Simulation summary

With r2SCANh, we obtain for γ-CsPbI<sub>3</sub> a calculated band-gap energy of 2.53 eV.
With G0W0@r2SCAN, plus r2SCAN's shift by spin-orbit coupling, we obtain for orthorhombic potassium niobium sulfide K<sub>4</sub>Nb<sub>2</sub>S<sub>11</sub> in Pca2<sub>1</sub>, orthorhombic (r2SCAN+rVV10 optimized structure) a calculated band-gap energy of 2.87 eV.
Calculations on spinel CdSc<sub>2</sub>S<sub>4</sub> (geometry: r2SCAN) with DD-r2SCANH with spin-orbit coupling yield a calculated band-gap energy of 2.29 eV. Experimentally, it has a band gap of 2.3 eV (spinel).
With B3LYP, we obtain for weissbergite (TlSbS<sub>2</sub>) (remark: it relaxed far from the starting structure) a calculated band-gap energy of 2.65 eV. In experiments on it, the band gap is 1.54 eV (300 K, indirect, electroabsorption).
With DD-r2SCANH with spin-orbit coupling, we obtain for skutterudite CeFe₄P₁₂ (at the r²SCAN equilibrium geometry) a calculated band-gap energy of 0.73 eV. Measurements on CeFe4P12 (Im-3) find a band gap of 0.13 eV (filled skutterudite, single crystal, fit to activated behaviour).
With QSGW with the vertex, we obtain for orthorhombic Sr<sub>2</sub>Si<sub>5</sub>N<sub>8</sub> in Pmn2<sub>1</sub>, orthorhombic (geometry: r2SCAN) a calculated band-gap energy of 5.82 eV. As measured, it has an optical gap of 4.4 eV (approximate, reflection spectrum).
Calculations on cubic neodymium boride NdB<sub>6</sub> in Pm-3m, cubic with r2SCAN0 (remark: 4f levels left out) yield a calculated band-gap energy of 0.00 eV.
Calculations on monoclinic CsLaP<sub>4</sub>O<sub>12</sub> in P2<sub>1</sub>, monoclinic (geometry: r2SCAN) with G0W0@r2SCAN yield a calculated band-gap energy of 9.04 eV.
Calculations on Pd3P2S8 in P-3m1 with PBE0 yield a calculated band-gap energy of 3.44 eV. In the lab, it shows a band gap of 2.12 eV.
Calculations on NaInO2 in R-3m (on the r2SCAN structure) with mTASK yield a calculated band-gap energy of 4.21 eV. As measured, it has a band gap of 3.85 eV (powder, diffuse reflectance).
With r2SCANh, we obtain for calcite-type MgCO<sub>3</sub> a calculated band-gap energy of 6.90 eV.
Calculations on orthorhombic cesium gadolinium zinc telluride CsGdZnTe<sub>3</sub> in Cmcm, orthorhombic (r2SCAN+rVV10 optimized structure) with HSE06 yield a calculated band-gap energy of 2.13 eV. Experimentally, CsGdZnTe3 (Cmcm) has a band gap of 2.12 eV (orthorhombic, approximate).
Calculations on omeiite (OsAs<sub>2</sub>) (geometry: r2SCAN) with G0W0@r2SCAN, plus r2SCAN's shift by spin-orbit coupling yield a calculated band-gap energy of 0.95 eV. When it is measured, the optical gap is 0.9 eV (298 K, diffuse reflectance).
Calculations on MnGeO3 in Pbca with r2SCAN0 yield a calculated band-gap energy of 4.06 eV.
With revPBE+D3, we obtain for monoclinic Ca<sub>4</sub>LaO(BO<sub>3</sub>)<sub>3</sub> in Cm, monoclinic a calculated band-gap energy of 4.62 eV.
Calculations on tetragonal Pb<sub>3</sub>O<sub>4</sub> (geometry: r2SCAN) with QSGW with the vertex yield a calculated band-gap energy of 2.96 eV. When it is measured, the band gap is 2.25 eV (red lead).